MgCd3SSe3 (space group R3m, #160), +2% biaxial strain parallel to (0001) by PET-OMat-S (machine-learned potential) -> V/N 28.9 Å^3/atom
MnRh2Al3 (space group P4/mmm), -1.5% biaxial strain in the (001) plane by DFT-r2SCAN (remark: without LO-TO splitting) -> highest Γ-point phonon frequency 392 cm⁻¹
GdCuMnGe2 (space group I-4m2, #119), (100) in-plane biaxial strain of -3.6%, no out-of-plane cell relaxation by SevenNet-l3i5 (machine-learned potential) -> E(ε) − E(0) 26.03 meV atom⁻¹, half-trace of the in-plane stress tensor (compression negative) -7.412 GPa
In3P2As (space group P3m1, #156) by PBEsol on HSE06 bands + SOC -> orientation-averaged electron mobility at 300 K 5798 cm² V⁻¹ s⁻¹, basal-plane component of the electron mobility tensor at 300 K 5844 cm² V⁻¹ s⁻¹, electron mobility μe in the c direction at 300 K 5707 cm² V⁻¹ s⁻¹, Tr(μh)/3 at T = 300 K 290.7 cm² V⁻¹ s⁻¹, hole mobility perpendicular to the c axis at 300 K 400.6 cm² V⁻¹ s⁻¹, hole mobility parallel to c at T = 300 K 70.86 cm² V⁻¹ s⁻¹
LaZrCo2Ge2 (space group P-3m1) by SevenNet-0 (machine-learned potential) (remark: without LO-TO splitting) -> highest Γ-point phonon frequency 184 cm⁻¹
In3AsS2 (space group Immm, #71) by SevenNet-0 (machine-learned potential) -> bulk modulus B 51 GPa
CdIn2SiO6 (space group R-3, #148) by DFT-r2SCAN -> orientationally averaged effective hole mass (harmonic average) 1.586 m_0
VPt2S5Se (space group P3m1, #156) by rVV10 -> bulk modulus B 47 GPa
LuWO4 (space group P2/c) by DFT-PBEsol -> lowest optical phonon frequency at Γ (imaginary shown as negative) 78.20 cm⁻¹
Ga3Ge (space group Fm-3m) by HSE03 -> V/N 18.7 Å^3/atom
SrRh2Ge2 (space group I4/mmm, #139) by PBEsol+SOC -> mean density of states in a window of roughly ±0.2 eV centred on EF 0.312 states/eV per atom
Cs2AuGaH6 (space group Cm) by DFT-HSE06 (remark: doubtful: it relaxed to a cell whose proportions differ from the given one's by over 8%) -> V/N 21.7 Å^3/atom
Na3Ca3AsSb2 (space group P-62m, #189) by PET-OMat-S (machine-learned potential) -> single-crystal elastic constant C44 24.82 GPa, VRH Poisson's ratio 0.208, longitudinal acoustic velocity (polycrystalline average) 4.444 km s⁻¹, transverse wave speed cT in a polycrystalline solid 2.698 km s⁻¹, elastic Debye temperature θD 292.9 K
Y3AgGa2 (space group P4/mmm) by DFT-r2SCAN (remark: without LO-TO splitting) -> highest Γ-point phonon frequency 165 cm⁻¹
vacancy-ordered double perovskite cesium zirconium bromide (space group Fm-3m, #225) by r²SCAN+rVV10 -> highest Γ-point phonon frequency of the simulation cell 227.0 cm⁻¹
CoInSi (space group P21/m, #11) by DFT-PBEsol (remark: without LO-TO splitting) -> highest Γ-point phonon frequency 408 cm⁻¹
fcc silver by DFT-PBEsol -> e-ph coupling constant 0.124, electron MFP at 300 K 52.85 nm [lab value: electron–phonon coupling constant 0.13 (recommended thermodynamic lambda)]
Zr5Al (space group Cmmm, #65) by SOGGA11 -> enthalpy of formation -0.18 eV atom⁻¹
ScSnSbTe4 (space group R3m, #160) by r²SCAN+rVV10 -> lowest optical phonon frequency at Γ (imaginary shown as negative) 33.53 cm⁻¹
SnSi5C4Ge2 (space group P3m1) by r²SCAN-L -> enthalpy of formation 0.32 eV atom⁻¹
zinc-blende GaN (space group F-43m), +3% biaxial strain in the (110) plane by PET-OMat-S (machine-learned potential) -> E(ε) − E(0) 23.72 meV atom⁻¹, half-trace of the in-plane stress tensor (compression negative) 10.32 GPa
MgLaCuP2 (space group P3m1, #156) by HSEsol -> calculated minimum direct band gap 1.782 eV
Pb5Ge2S5Se2 (space group R3m, #160), at the lattice parameters of Pb5Sn2S5Se2 by LC-ωPBE+SOC -> calculated minimum direct band gap 4.515 eV
Au5SiSb (space group P4/mmm, #123) by DFT-r2SCAN -> V/N 18.8 Å^3/atom
Ba6S5Te (space group C2/m, #12), [001]–[010] shear strain: +4.5% by DFT-HSE06 -> calculated minimum direct band gap 2.902 eV
Hf3CN (space group R3m, #160) by MACE-MPA-0 (machine-learned potential) -> V/N 14.3 Å^3/atom
NaAgCdGeSe4 (space group I-4, #82) by WC -> calculated bandgap 0.69 eV
SrBi2S6 (space group P-31m, #162), +2% [1-100] uniaxial strain by SevenNet-l3i5 (machine-learned potential) (remark: without LO-TO splitting) -> highest Γ-point phonon frequency 263 cm⁻¹
NiCuAl (space group Cmcm, #63) by DFT-PBEsol -> mean density of states in a window of roughly ±0.2 eV centred on EF 0.289 states/eV per atom, Voigt–Reuss–Hill shear modulus 62.05 GPa, VRH-averaged elastic modulus E 165.9 GPa, VRH Poisson's ratio 0.337, longitudinal acoustic velocity (polycrystalline average) 5.957 km s⁻¹, transverse wave speed cT in a polycrystalline solid 2.955 km s⁻¹
cubic perovskite SrFeO3 (space group Pm-3m) by LDA+SOC -> total magnetic moment per atom 0.69 Bohr magnetons per atom [lab value: saturation moment per atom 0.7 μB (in a saturating field, 4 K, pulsed-field magnetization along [111])]
Na2Li2SSe (space group P4mm, #99) by DFT (LDA) (remark: doubtful: it includes the strain energy of another functional's geometry) -> enthalpy of formation -1.26 eV atom⁻¹
CaZn3Te4 (space group Pm, #6) by DFT-PBEsol -> electron effective mass 0.10 m_0